Calculated properties

Sc3Co2Zn [No. 123]
functional: r²SCAN
net magnetic moment μ: 0.10 μ_B/atom

Y2TaNbO8 [P2]
functional: MACE-MPA-0+D3(BJ) (machine-learned potential)
remark: without LO-TO splitting
highest Γ-point phonon frequency: 776 cm⁻¹

MnIrCoSn [F-43m]
functional: HSE12s
theoretical E_gap: 0.00 eV

antimony(III) sulfide, atomically thin sheet, +1.6% uniaxial strain along a shortest lattice vector, other dimensions held
functional: CHGNet 0.3.0+D3(BJ) (machine-learned potential)
2D uniaxial stress σ (positive in tension): 0.127 N/m

B19 VPt [Pmma]
functional: WC
remark: doubtful: it includes the strain energy of another functional's geometry
formation energy per atom: -0.56 eV per atom

Cr4SbP7 [No. 1], at 5 GPa
functional: PBEsol
electronic density of states near the Fermi level (within about 0.4 eV): 0.414 states/eV per atom

Pb2Te5 [No. 12]
functional: HSE06
theoretical direct band gap: 1.188 eV

RaIrPdSe6 [P-6m2]
functional: PBEsol
cell volume per atom: 26.5 Å3/atom

Hf2Sc4CuAu [No. 47], +3% shear strain between [010] and [001]
functional: r²SCAN
mean distance to the closest neighbouring atom: 2.929 Å
smallest first-neighbour distance of gold: 2.869 Å
largest Au–ligand distance in the first coordination shell: 3.204 Å

ScNi2 [No. 227]
functional: SevenNet-l3i5 (machine-learned potential)
cell volume per atom: 13.7 Å3/atom
measured: volume 13.84 Å³/atom (diffraction)

InB6As3Sb4 [No. 160]
functional: MACE-MPA-0 (machine-learned potential)
cell volume per atom: 18.8 Å3/atom

Mo2W5 [No. 166]
functional: PET-MAD-S 1.6 (machine-learned potential)
elastic constant C44: 112.6 GPa
Hill-averaged Poisson ratio: 0.292
polycrystalline longitudinal sound velocity: 4.759 km s⁻¹
polycrystalline transverse sound velocity: 2.581 km s⁻¹
elastic-constant Debye temperature T_D: 340.9 K

In3Ga2PSb4 [No. 44]
functional: LDA
remark: doubtful: it includes the strain energy of another functional's geometry
formation energy per atom: -0.09 eV per atom

ErRhIn5 [No. 123]
functional: r²SCAN
cell volume per atom: 22.8 Å3/atom

niobium monoselenide [No. 194], on the lattice of NbS
functional: PBEsol
bulk modulus: 294 GPa

BaSrBi4O12 [C2/m], -1.6% biaxial strain in the (001) plane
functional: HSE06
theoretical E_gap: 2.72 eV